Simulation summary

Q: What does PBE give for a two-dimensional crystal of GaTe (gallium(II) telluride) (fixed GaSe cell)?
A: The conduction-band effective mass is 0.28 m0.

Q: What does LDA (VWN) give for A-type Pr2O3 [P-3m1]?
A: The mean density of states in a window of roughly ±0.2 eV centred on E_F is 3.517 states/eV per atom, the spin polarization near E_F is 100 % and the highest spin moment of any atom is 1.922 μ_B.

Task: estimate the PBE result for a two-dimensional crystal of GeSe (germanium monoselenide) (strained +3% along both in-plane axes).
Answer: minimum optical phonon frequency ω_min at the Γ point (imaginary modes negative) 72.59 cm^-1

Experimentally, NbN (hexagonal epsilon-NbN, P63/mmc) has a Poisson's ratio of 0.272 (ceramic, 300 K, ultrasonic interferometry), a longitudinal speed of sound of 8.77 km/s (ceramic, 300 K, ultrasonic interferometry), a transverse speed of sound of 4.91 km/s (ceramic, 300 K, ultrasonic interferometry) and a Debye temperature of 738 K (ceramic, 300 K, from elastic constants, ultrasonic interferometry).
Task: estimate the PET-OMat-S (machine-learned potential) result for δ′-niobium mononitride (starting from the P63/mmc structure).
Answer: elastic stiffness constant C44 178.0 GPa, ν (Hill average) 0.270, longitudinal wave velocity of the polycrystalline aggregate 8.300 km/s, isotropic aggregate V_S 4.660 km/s and Debye temperature from elastic constants 695.7 K

Q: What does PBE give for monoclinic Ni3Sn4 [C2/m]?
A: The shortest Ni–neighbor distance in the first coordination shell is 2.556 Å and the longest Ni–neighbour distance in the first coordination sphere is 2.785 Å.

As measured, Rb (Im-3m) has a = 5.7 Å (bcc) and a density of 1.53 g/cm³ (bc cubic, 293 K).
Q: What does PBEsol give for cubic Rb (rubidium) [Im-3m]?
A: The lattice parameter a is 5.562 Å, the theoretical density is 1.649 g/cm^3 and the mean nearest-neighbor separation is 4.817 Å.

Task: estimate the PET-MAD-S 1.6 (machine-learned potential) result for InAlPBi [Pmm2].
Answer: E_form -0.19 eV per atom

Task: estimate the WC result for rhombohedral CdHgZn3S5 [R3m].
Answer: conduction-band effective mass 0.12 m0

Task: estimate the GFN1-xTB (tight binding) result for monoclinic Mo3ReS8 [Pm] (remark: doubtful: it relaxed to a cell whose proportions differ from the given one's by over 8%).
Answer: volume per atom 17.5 Å³/atom

Q: What does PBEsol give for rhombohedral Ru4GeSi3 [R3] (under uniaxial strain of -2.4% in the [0001] direction)?
A: The volume per atom is 13.0 Å³/atom.

Task: estimate the PBEsol result for wurtzite copper(I) hydride (-1% (10-10) biaxial strain).
Answer: E_strain 0.829 meV per atom and direction-averaged in-plane stress σ_ip (positive for tension) -1.465 GPa

Q: What does SevenNet-l3i5 (machine-learned potential) give for orthorhombic Pt3Cd3Ga2 [Pmm2] (remark: without LO-TO splitting)?
A: The highest-frequency Γ mode without LO–TO splitting is 278 cm^-1.

Task: estimate the PBE+U result for orthorhombic HfTiO4 (hafnium titanate) [Pmmn].
Answer: volume per atom 10.8 Å³/atom

Task: estimate the PBEsol result for orthorhombic FePt2Ni [Pmmm].
Answer: magnetic moment 1.09 μ_B/atom

Task: estimate the PBEsol result for triclinic ScAl5WO12 [P1].
Answer: calculated smallest valence-to-conduction band gap at the same k-point 3.017 eV

Task: estimate the MACE-MPA-0 (machine-learned potential) result for monoclinic PbGe3Si2N8 [Pm].
Answer: volume per atom 12.8 Å³/atom